Calculated properties

Formula & Space group & System & Theory & Volume per atom [Å^3/atom] & experiment \\
\hline
calcite-type InBO3 & R-3c & - & PET-MAD-S 1.6 (machine-learned potential) & 10 & volume 10.36 Å³/atom (296 K, diffraction) \\
rock-salt titanium nitride & Fm-3m, #225 & ε_[001] = +1%, uniaxial & DFT-PBEsol & 9 & unstrained TiN (Fm-3m): volume 9.51 Å³/atom (diffraction) \\